First-principles data

MnFePtNi in Imm2 | optB88-vdW | magnetic moment per atom: 0.0 μB per atom
Y3AgO in P4/mbm | PET-OMat-S (machine-learned potential) (remark: without LO-TO splitting) | highest-frequency Γ mode without LO–TO splitting: 335 cm-1
Ta3FeNi in Cmme | r2SCAN meta-GGA | calculated Eg: 0.0 eV
V₅Pd₇ in C2/m | PET-OMat-S (machine-learned potential) | volume: 14 A^3/atom
kesterite-type Cu₂ZnSiS₄ | HSE06 hybrid DFT | volume: 18 A^3/atom; vs observed: Cu2ZnSiS4 (Pmn21): volume 18.26 Å³/atom (296 K, diffraction)
Ta₃Cu₂Al₄ in C2/m | r2SCAN meta-GGA | near-Fermi-level density of states (DOS, window half-width ≈ 0.2 eV): 0.528 states/eV per atom
MgMn2NbO6 in P1 | DFT (PBEsol) | magnetic moment per atom: 0.1 μB per atom
DyAgCu₄ in F-43m | HISS (remark: doubtful: the run may have ended in a false, metastable or unconverged electronic or spin state) | magnetic moment per atom: 0.8 μB per atom; vs observed: saturation moment per atom 1.47 μB (AuBe5 type, polycrystal, 4.2 K, extrapolated to infinite field, Faraday magnetization)